DFT results

Compound & Space group & Case & Theory & Result & measured \\
\hline
Ta3GeSn2 & P3m1 & - & DFT (PBEsol) & theoretical E_gap 0.0 eV & - \\
HfNbC2 & P4/mmm & - & r2SCAN meta-GGA & average volume per atom 12 Å3/atom & - \\
Mg2HfTiO6 & I4mm & - & DFT (PBEsol) & average volume per atom 13 Å3/atom & - \\
HfZrAs2P2 & Pm & -1.2% uniaxial strain along [100] & DFT (PBE) & average volume per atom 18 Å3/atom & - \\
Ga5AlAs6 & R3 & - & r2SCAN+rVV10 & direction-averaged hole mass m_h (harmonic mean) 0.176 mₑ & - \\
SnGeO4 & P-421m & - & SevenNet-l3i5 (machine-learned potential) & average volume per atom 11 Å3/atom & - \\
rutile tin dioxide & - & - & PET-MAD-S 1.6 (machine-learned potential) & average volume per atom 12 Å3/atom & volume = 11.92 Å³/atom (diffraction) \\
B3As3N8 & Pm & - & PET-OMat-S+D3(BJ) (machine-learned potential) & min. optical phonon freq. at Γ (imag. as negative) -85.84 cm⁻¹ & - \\